Computed values

HSE06 predicts that RuNi3N in C2/m has a calculated band gap of 0.00 eV.
vdW-DF-cx gives WMoO6 in P4/n, #85 a formation energy of -2.13 eV/atom.
PBEsol predicts that Fe4Co in R-3m, #166 (-2.4% (0001) biaxial strain) (remark: doubtful) has a density of states within about 0.2 eV of the Fermi level of 1.559 states/eV per atom, an energy relative to the unstrained cell of 28.36 meV/atom and a mean in-plane stress, positive in tension of -20.21 GPa.
PBEsol0 gives Si3Ge2Sn in P3m1, #156 ((0001) plane strained biaxially by +3.6%, remaining dimensions unchanged) a calculated band gap of 0.00 eV.
r2SCAN+D3(BJ) gives Si4C3Ge in Amm2, #38 (uniaxially strained by +2% along [001]) a density of states within about 0.2 eV of the Fermi level of 0.095 states/eV per atom.
PBE gives Be12Mn in I4/mmm a magnetic moment of 0.11 μB/atom.
PBE predicts that MnMg2In in Fm-3m, #225 has a formation energy of 0.15 eV/atom.
PBE gives HfSiC2 in P3m1 (remark: without LO-TO splitting) a highest zone-center phonon of 840 cm-1.
PBEsol gives BaSrZr2O6 in P-6m2, #187 (remark: doubtful) a hole mass (harmonic mean over directions) of 2.706 m_e.
PET-OMat-S (machine-learned potential) gives FePtNi6 in P4/mmm, #123 (+1.5% (001) biaxial strain) a volume of 11.7 Å³/atom.
PBE gives Ni2STe in P-6m2, #187 a calculated band gap of 0.00 eV.
PET-OMat-S (machine-learned potential) gives MnCoP in P-62m, #189 (+2.4% (0001) biaxial strain) an energy relative to the unstrained cell of 10.86 meV/atom and a mean in-plane stress, positive in tension of 6.504 GPa.
As measured, CsCdCl3 (Pm-3m) has a volume of 28.12 Å³/atom (diffraction). MS2 gives cubic CsCdCl3 in Pm-3m a volume of 29.2 Å³/atom.
PBE+D3(BJ) predicts that WMoN2Br2 in P-6m2, #187 (at p = 15 GPa) has a lattice constant a of 2.950 Å, a lattice constant c of 10.37 Å, a density of 9.935 g/cm³, a mean distance to the nearest neighbour of 2.316 Å, a shortest distance from N to its first shell of neighbours of 2.057 Å and a longest distance from N to its first shell of neighbours of 2.308 Å.
As measured, Cu2O (Pn-3m) has a highest zone-centre phonon of 637 cm⁻¹ (Γ4- (Γ15-) mode). RPBE gives Cu2O in Pn-3m, #224 (remark: without LO-TO splitting) a highest zone-center phonon of 582 cm-1.
rSCAN gives RuNiGe2 in P2_1/m, #11 (-2.4% (001) biaxial strain) a density of states within about 0.2 eV of the Fermi level of 0.252 states/eV per atom, an energy relative to the unstrained cell of 13.71 meV/atom and a mean in-plane stress, positive in tension of -6.721 GPa.
LDA gives Ga2AsBr in R3m, #160 (at the lattice parameters of Ga2PBr) a calculated smallest direct gap of 0.909 eV.
PW91 predicts that KNaZn2F6 in Fm-3m has an electron effective mass of 0.46 m_e.
PBE gives W2ReO9 in Cmmm (+0.75% uniaxial strain along [100]) a longest distance from Re to its first shell of neighbours of 1.910 Å and a mean transverse strain of -0.257 %.
CHGNet 0.3.0 (machine-learned potential) predicts that WMoSi4 in Cmme, #67 (-1% (010) biaxial strain) has a volume of 13.5 Å³/atom.
HSE06@PBE gives Pb2ZnF6 in Immm, #71 a calculated band gap of 5.30 eV.
MACE-MPA-0 (machine-learned potential) gives Cu3Bi2PS6 in P-3m1, #164 (remark: without LO-TO splitting) a highest zone-center phonon of 322 cm-1.
PBE gives PtSi in P2_13, #198 (at the lattice parameters of CoSi) a lowest optical phonon at the zone centre (negative if imaginary) of 79.12 cm⁻¹.
MACE-MPA-0 (machine-learned potential) predicts that pyrochlore Bi2Sn2O7 in Fd-3m has a volume of 14.0 Å³/atom.